Computed values

compound & symmetry & case & functional & remark & maximum zone-center phonon frequency (no LO-TO splitting) [cm^-1] & lab value \\
\hline
triclinic C2Cl16Si6 & P-1, no. 2 & at 1.5 GPa & HSE06+D3(BJ) & without LO-TO splitting & 911 & - \\
monoclinic Pb2Cd2KRb3 & Pm, no. 6 & - & r²SCAN & without LO-TO splitting & 162 & - \\
orthorhombic Hg2KCl5 & Immm, no. 71 & - & PET-MAD-S 1.6 (machine-learned potential) & without LO-TO splitting & 254 & - \\
monoclinic NbHfAgC & P2/m, no. 10 & - & MACE-MPA-0 (machine-learned potential) & without LO-TO splitting & 508 & - \\
rhombohedral SnCuO3 & R-3, no. 148 & - & SevenNet-0 (machine-learned potential) & without LO-TO splitting & 523 & - \\
tetragonal AgLuLa2 & I4/mmm, no. 139 & - & MACE-MPA-0 (machine-learned potential) & without LO-TO splitting & 102 & - \\
tetragonal InZnPt2Mg2 & P-4m2, no. 115 & - & MACE-MPA-0 (machine-learned potential) & without LO-TO splitting & 249 & - \\
tetragonal AlAgMg2Se4 & I-42m, no. 121 & - & r²SCAN & without LO-TO splitting & 357 & - \\
cubic AlTiLa2Se6 & Fm-3m, no. 225 & - & PET-OMat-S (machine-learned potential) & without LO-TO splitting & 317 & - \\
orthorhombic ZrLi2Rb2Te4 & C222, no. 21 & - & PET-MAD-S 1.6+D3(BJ) (machine-learned potential) & without LO-TO splitting & 373 & - \\
rhombohedral FeGa2BiO6 & R3, no. 146 & - & GGA-PBEsol & not the ground state; without LO-TO splitting & 649 & - \\
tetragonal ZnIr3W2 & P4/mmm, no. 123 & - & MACE-MPA-0 (machine-learned potential) & without LO-TO splitting & 204 & - \\
36H-SiC & P3m1, no. 156 & - & r²SCAN & without LO-TO splitting & 972 & SiC (3C (zinc blende), F-43m): highest zone-centre phonon = 797.5 cm⁻¹ (292 K, FTIR reflectance) \\
orthorhombic AlInZnZr & Pmmm, no. 47 & - & GGA-PBEsol & without LO-TO splitting & 302 & - \\
rhombohedral NaNCO & R3m, no. 160 & at 4 GPa & DFT-LDA & without LO-TO splitting & 2327 & - \\
Ti2TaMoNi2 & P4mm & - & EAM (force field) & doubtful: it relaxed to a cell whose proportions differ from the given one's by over 8%; without LO-TO splitting & 265 & - \\
BaZnS2O8 & P-3 & - & MACE-MPA-0 (machine-learned potential) & without LO-TO splitting & 1083 & - \\
cubic Al4MgLa & F-43m, no. 216 & - & MACE-MPA-0 (machine-learned potential) & without LO-TO splitting & 338 & - \\
triclinic C12H16NiO2S8 & P-1, no. 2 & - & HSE06+D3(BJ) & without LO-TO splitting & 3157 & - \\
orthorhombic AlGa2PAs2 & Imm2, no. 44 & - & GGA-PBEsol & without LO-TO splitting & 415 & - \\
tetragonal NbV2CrN4 & I-4m2, no. 119 & - & PET-OMat-S (machine-learned potential) & without LO-TO splitting & 584 & - \\
monoclinic Co2Cu2TeO6 & C2/m, no. 12 & - & MACE-MPA-0 (machine-learned potential) & without LO-TO splitting & 589 & - \\
SrBaBi & I4/mmm & - & PET-OMat-S (machine-learned potential) & without LO-TO splitting & 110 & - \\
orthorhombic Ni3Tl2Se4 & Fmmm, no. 69 & - & SevenNet-0 (machine-learned potential) & doubtful: it relaxed to a cell whose proportions differ from the given one's by over 8%; without LO-TO splitting & 269 & - \\